Experimentally, HfTe5 (Cmcm) has a volume of 32.95 Å³/atom (diffraction). We ran HSE06+D3 on HfTe5 [Cm, monoclinic] and found that its volume is 32.5 Å³/atom. When BaSrCu2O4 [P-1, triclinic] is calculated with MACE-MPA-0 (machine-learned potential), the volume is 15.9 Å³/atom. When NaNdSe2 [R-3m] is calculated with r²SCAN (remark: doubtful: the cell isn't fully relaxed), the volume is 27.2 Å³/atom. We ran PET-MAD-S 1.6 (machine-learned potential) on In5GaAsPSb4 [Cm, monoclinic] and found that its volume is 31.1 Å³/atom. When Li3AgO4 [Pmmm, orthorhombic] is calculated with PBEsol, the volume is 12.2 Å³/atom. When ScIrGa [Pnma, orthorhombic] is calculated with r²SCAN, the volume is 16.9 Å³/atom. We ran PET-OMat-S (machine-learned potential) on LaAuGaAl2 [Imm2, orthorhombic] and found that its volume is 21.0 Å³/atom. We ran r²SCAN on SrAgAuSiTe3Se [P1, triclinic] and found that its volume is 30.4 Å³/atom. We ran rev-vdW-DF2 on Zr2SnWS6Se2 [Cm, monoclinic] and found that its volume is 22.5 Å³/atom. When NbMoSe3Te [Imm2, orthorhombic] is calculated with r2SCAN+D3(BJ), the volume is 22.6 Å³/atom. When La2GeI2 (P-3m1) is measured, the volume is 37.29 Å³/atom (diffraction). We ran r2SCAN+D3(BJ) on La2GeI2 [C2/m, monoclinic] and found that its volume is 37.5 Å³/atom. When CoNi5Al9 [R3] is calculated with BEEF-vdW, the volume is 13.9 Å³/atom. We ran BEEF-vdW on SrFeSn3 [Fmm2, orthorhombic] (remark: doubtful) and found that its volume is 26.3 Å³/atom. When Ti4Pt4AlInSb2 [I-4, tetragonal] is calculated with PET-OMat-S+D3(BJ) (machine-learned potential), the volume is 18.9 Å³/atom. We ran HSE06 on Bi3As5Te6 [Pm] and found that its volume is 29.6 Å³/atom. When HfSnSe4 [P2_1/m, monoclinic] is calculated with MACE-MPA-0+D3(BJ) (machine-learned potential), the volume is 25.2 Å³/atom. We ran GFN1-xTB (tight binding) on InAl2P2As [Imm2, orthorhombic] and found that its volume is 23.1 Å³/atom. Experimentally, KNbO3 (P4mm) has a volume of 12.98 Å³/atom (diffraction). When KNbO3 [Pm-3m] is calculated with HSE06, the volume is 12.6 Å³/atom. We ran PBEsol on Cd5SSe2Te2 [Cm, monoclinic] and found that its volume is 29.6 Å³/atom. When La6In2Al [P-62m] is calculated with PET-MAD-S 1.6 (machine-learned potential), the volume is 33.1 Å³/atom. We ran r²SCAN on honeycomb layered Na3SbCo2O6 and found that its volume is 10.9 Å³/atom. When CaMg2InO [P4/mmm, tetragonal] is calculated with LDA, the volume is 17.6 Å³/atom. When BeCdSSe [P3m1] is calculated with HSE06, the volume is 21.0 Å³/atom. We ran r²SCAN on Ni8InSn2 [Immm, orthorhombic] and found that its volume is 13.4 Å³/atom. When Ta4NbC5 [I4/m] is calculated with PBEsol, the volume is 11.0 Å³/atom. We ran r2SCAN+D3(BJ)-ATM on YLuInSc3Pd6 [Imm2] and found that its volume is 18.5 Å³/atom. When Ca3PBr3 [Pm-3m] is calculated with PET-OMAD-S (machine-learned potential), the volume is 27.9 Å³/atom. We ran MACE-MPA-0+D3(BJ) (machine-learned potential) on CdGa4Sb4S [R3m, rhombohedral] and found that its volume is 28.1 Å³/atom. When Y6C2PS3 [C2/m, monoclinic] is calculated with r2SCAN+SOC, the volume is 20.1 Å³/atom. When Hg2Zn3S4Se [Cm, monoclinic] is calculated with Stillinger-Weber (force field), the volume is 22.5 Å³/atom. We ran PET-OMat-S (machine-learned potential) on Zn3Sb2 [P-1] and found that its volume is 26.3 Å³/atom. We ran PBEsol on Hf8MoW3Pb4 [I4/mmm, tetragonal] and found that its volume is 20.0 Å³/atom.